DFT results

At the PET-MAD-S 1.6+D3(BJ) (machine-learned potential) level, AlPO4 (space group Cmmm) shows an average lattice thermal conductivity at room temperature of 57.27 W/(m K) and an average lattice thermal conductivity of the isotopically pure crystal at room temperature of 57.45 W/(m K).

According to PET-OMat-S (machine-learned potential), Mg3TeS2 (space group #36) has an average lattice thermal conductivity at room temperature of 7.219 W/(m K) and an average lattice thermal conductivity of the isotopically pure crystal at room temperature of 7.457 W/(m K).

According to PET-OMat-S (machine-learned potential), Al2TeSe4 (space group #87) (pressurized to 1 GPa) has an average lattice thermal conductivity at room temperature of 4.980 W/(m K), a κ_L (⊥ c, 300 K) of 4.325 W/(m K), a lattice thermal conductivity parallel to c (300 K) of 6.289 W/(m K) and an average lattice thermal conductivity of the isotopically pure crystal at room temperature of 5.119 W/(m K).

According to r²SCAN, BaSr2Mg6N6 (space group #162) has an average lattice thermal conductivity at room temperature of 6.279 W/(m K), a κ_L (⊥ c, 300 K) of 6.931 W/(m K), a lattice thermal conductivity parallel to c (300 K) of 4.974 W/(m K) and an average lattice thermal conductivity of the isotopically pure crystal at room temperature of 6.354 W/(m K).

According to PET-OMAD-S+D3(BJ) (machine-learned potential), Al2B3N5 (space group #44) (-2% (001) biaxial strain) has an average lattice thermal conductivity at room temperature of 130.5 W/(m K) and an average lattice thermal conductivity of the isotopically pure crystal at room temperature of 135.6 W/(m K).

At the PET-MAD-S 1.6 (machine-learned potential) level, ScInCu2O4 (space group P-6m2) (2 + 2 superlattice) shows an average lattice thermal conductivity at room temperature of 14.01 W/(m K), a κ_L (⊥ c, 300 K) of 12.72 W/(m K), a lattice thermal conductivity parallel to c (300 K) of 16.57 W/(m K) and an average lattice thermal conductivity of the isotopically pure crystal at room temperature of 14.25 W/(m K).

At the r²SCAN level, spinel zinc gallate shows an average lattice thermal conductivity at room temperature of 25.79 W/(m K) and an average lattice thermal conductivity of the isotopically pure crystal at room temperature of 26.24 W/(m K). In the lab, it shows a thermal conductivity of 22.9 W/(m K) (single crystal, 295 K, 2-omega method).

At the r²SCAN level, BaAu2SnSe4 (space group #23) (remark: doubtful) shows an average lattice thermal conductivity at room temperature of 0.638 W/(m K) and an average lattice thermal conductivity of the isotopically pure crystal at room temperature of 0.641 W/(m K).

According to PBEsol, AlGaSb2 (space group #160) (2:2 superlattice) has an average lattice thermal conductivity at room temperature of 27.84 W/(m K), a κ_L (⊥ c, 300 K) of 29.53 W/(m K), a lattice thermal conductivity parallel to c (300 K) of 24.47 W/(m K) and an average lattice thermal conductivity of the isotopically pure crystal at room temperature of 28.34 W/(m K).

At the r²SCAN level, B1 magnesium selenide shows an average lattice thermal conductivity at room temperature of 11.65 W/(m K) and an average lattice thermal conductivity of the isotopically pure crystal at room temperature of 12.05 W/(m K).

According to PET-OMAD-S+D3(BJ) (machine-learned potential), ZnCdSe2 (space group #156) (2:2 superlattice) has an average lattice thermal conductivity at room temperature of 3.284 W/(m K), a κ_L (⊥ c, 300 K) of 3.470 W/(m K), a lattice thermal conductivity parallel to c (300 K) of 2.913 W/(m K) and an average lattice thermal conductivity of the isotopically pure crystal at room temperature of 3.346 W/(m K).

At the PET-OMat-S (machine-learned potential) level, chalcostibite copper antimony disulfide (space group #62) (pressurized to 6 GPa) shows an average lattice thermal conductivity at room temperature of 3.486 W/(m K) and an average lattice thermal conductivity of the isotopically pure crystal at room temperature of 3.502 W/(m K). When CuSbS2 (Pnma) at ambient pressure is measured, the thermal conductivity is 1.5 W/(m K) (300 K).

According to r²SCAN, Li2SiS3 (space group #44) has an average lattice thermal conductivity at room temperature of 11.08 W/(m K) and an average lattice thermal conductivity of the isotopically pure crystal at room temperature of 11.23 W/(m K).

According to PET-MAD-S 1.6 (machine-learned potential), BeCdO2 (space group I-42d) (at 1.5 GPa) has an average lattice thermal conductivity at room temperature of 8.319 W/(m K), a κ_L (⊥ c, 300 K) of 9.100 W/(m K), a lattice thermal conductivity parallel to c (300 K) of 6.757 W/(m K) and an average lattice thermal conductivity of the isotopically pure crystal at room temperature of 8.492 W/(m K).

At the PBEsol level, MgHgSeTe (space group #160) (remark: doubtful: two programs disagree under PBEsol) shows an average lattice thermal conductivity at room temperature of 2.217 W/(m K), a κ_L (⊥ c, 300 K) of 2.546 W/(m K) and an average lattice thermal conductivity of the isotopically pure crystal at room temperature of 2.247 W/(m K).

According to r²SCAN, Mg5ZnO6 (space group #123) has an average lattice thermal conductivity at room temperature of 22.46 W/(m K), a κ_L (⊥ c, 300 K) of 25.92 W/(m K), a lattice thermal conductivity parallel to c (300 K) of 15.55 W/(m K) and an average lattice thermal conductivity of the isotopically pure crystal at room temperature of 23.60 W/(m K).

At the PET-MAD-S 1.6 (machine-learned potential) level, zinc tin phosphide (ZnSnP2) (space group #115) (-0.8% (001) biaxial strain) shows an average lattice thermal conductivity at room temperature of 44.37 W/(m K), a κ_L (⊥ c, 300 K) of 46.04 W/(m K), a lattice thermal conductivity parallel to c (300 K) of 41.03 W/(m K) and an average lattice thermal conductivity of the isotopically pure crystal at room temperature of 53.39 W/(m K). Measurements on unstrained ZnSnP2 (I-42d) find a thermal conductivity of 4.2 W/(m K) (polycrystal, 300 K, flash thermal diffusivity).

According to r²SCAN, NaRhSe2 (space group #160) has an average lattice thermal conductivity at room temperature of 5.135 W/(m K), a κ_L (⊥ c, 300 K) of 6.958 W/(m K), a lattice thermal conductivity parallel to c (300 K) of 1.489 W/(m K) and an average lattice thermal conductivity of the isotopically pure crystal at room temperature of 5.198 W/(m K).

According to PET-OMAD-S (machine-learned potential), sinoite (disilicon dinitride oxide) (-1.5% (010) biaxial strain) has an average lattice thermal conductivity at room temperature of 63.49 W/(m K) and an average lattice thermal conductivity of the isotopically pure crystal at room temperature of 64.36 W/(m K).

According to r²SCAN, Hg2SnSiP4 (space group #82) (remark: doubtful) has an average lattice thermal conductivity at room temperature of 2.412 W/(m K), a lattice thermal conductivity parallel to c (300 K) of 2.068 W/(m K) and an average lattice thermal conductivity of the isotopically pure crystal at room temperature of 2.440 W/(m K).

At the PET-OMat-S (machine-learned potential) level, CsPt2Se3 (space group #166) shows an average lattice thermal conductivity at room temperature of 1.420 W/(m K), a κ_L (⊥ c, 300 K) of 1.998 W/(m K), a lattice thermal conductivity parallel to c (300 K) of 0.265 W/(m K) and an average lattice thermal conductivity of the isotopically pure crystal at room temperature of 1.474 W/(m K).

According to PET-MAD-S 1.6 (machine-learned potential), GaAl4N5 (space group #82) (pressurized to 5 GPa) has an average lattice thermal conductivity at room temperature of 108.1 W/(m K), a κ_L (⊥ c, 300 K) of 112.1 W/(m K), a lattice thermal conductivity parallel to c (300 K) of 100.1 W/(m K) and an average lattice thermal conductivity of the isotopically pure crystal at room temperature of 112.5 W/(m K).

At the PET-OMat-S+D3(BJ) (machine-learned potential) level, HgZn7S6Te2 (space group #156) (+3% (0001) biaxial strain) shows an average lattice thermal conductivity at room temperature of 2.922 W/(m K), a κ_L (⊥ c, 300 K) of 3.572 W/(m K), a lattice thermal conductivity parallel to c (300 K) of 1.620 W/(m K) and an average lattice thermal conductivity of the isotopically pure crystal at room temperature of 2.976 W/(m K).

According to PET-OMat-S (machine-learned potential), NaCaSb (space group #216) has an average lattice thermal conductivity at room temperature of 4.129 W/(m K) and an average lattice thermal conductivity of the isotopically pure crystal at room temperature of 4.155 W/(m K).

At the PET-OMat-S+D3(BJ) (machine-learned potential) level, magnesium orthogermanate (Mg2GeO4) (space group #164) shows an average lattice thermal conductivity at room temperature of 6.832 W/(m K), a κ_L (⊥ c, 300 K) of 5.041 W/(m K), a lattice thermal conductivity parallel to c (300 K) of 10.41 W/(m K) and an average lattice thermal conductivity of the isotopically pure crystal at room temperature of 6.986 W/(m K).

At the PET-OMat-S+D3(BJ) (machine-learned potential) level, Zn5S2Se3 (space group R3m) shows an average lattice thermal conductivity at room temperature of 13.21 W/(m K), a κ_L (⊥ c, 300 K) of 14.34 W/(m K), a lattice thermal conductivity parallel to c (300 K) of 10.95 W/(m K) and an average lattice thermal conductivity of the isotopically pure crystal at room temperature of 13.78 W/(m K).

At the PET-OMAD-S (machine-learned potential) level, Al2NP (space group #26) (pressurized to 8 GPa) shows an average lattice thermal conductivity at room temperature of 46.28 W/(m K) and an average lattice thermal conductivity of the isotopically pure crystal at room temperature of 46.29 W/(m K).

At the r²SCAN level, delafossite LaCuO2 (space group #166) shows an average lattice thermal conductivity at room temperature of 14.70 W/(m K), a κ_L (⊥ c, 300 K) of 12.39 W/(m K), a lattice thermal conductivity parallel to c (300 K) of 19.33 W/(m K) and an average lattice thermal conductivity of the isotopically pure crystal at room temperature of 14.76 W/(m K).

According to PET-MAD-S 1.6 (machine-learned potential), B2AsSb (space group #160) has an average lattice thermal conductivity at room temperature of 254.0 W/(m K), a κ_L (⊥ c, 300 K) of 301.6 W/(m K), a lattice thermal conductivity parallel to c (300 K) of 158.8 W/(m K) and an average lattice thermal conductivity of the isotopically pure crystal at room temperature of 312.7 W/(m K).

According to r²SCAN, zinc-blende ZnS (space group F-43m) has an average lattice thermal conductivity at room temperature of 34.81 W/(m K) and an average lattice thermal conductivity of the isotopically pure crystal at room temperature of 39.62 W/(m K). When it is measured, the thermal conductivity is 27 W/(m K) (m-ZnS grade).

At the PET-OMat-S (machine-learned potential) level, Al3PSb2 (space group I-4m2) (at 6 GPa) shows an average lattice thermal conductivity at room temperature of 17.84 W/(m K), a κ_L (⊥ c, 300 K) of 20.36 W/(m K) and an average lattice thermal conductivity of the isotopically pure crystal at room temperature of 18.00 W/(m K).

At the PET-OMAD-S (machine-learned potential) level, cubic calcium fluoride (uniaxial [111] strain of -2.25%) shows an average lattice thermal conductivity at room temperature of 9.333 W/(m K), a κ_L (⊥ c, 300 K) of 8.534 W/(m K), a lattice thermal conductivity parallel to c (300 K) of 10.93 W/(m K) and an average lattice thermal conductivity of the isotopically pure crystal at room temperature of 9.380 W/(m K). In experiments on unstrained CaF2 (Fm-3m), the thermal conductivity is 10 W/(m K) (300 K). In experiments on unstrained CaF2 (cubic, Fm-3m), the thermal conductivity is 9.71 W/(m K) (single crystal, 309 K).